Benchmark for C6Br2F4 (P21/c)

Volume. Calculations give 15.13 Å³/atom with r²SCAN+rVV10. In the lab it is 15.88 Å³/atom (120 K, diffraction).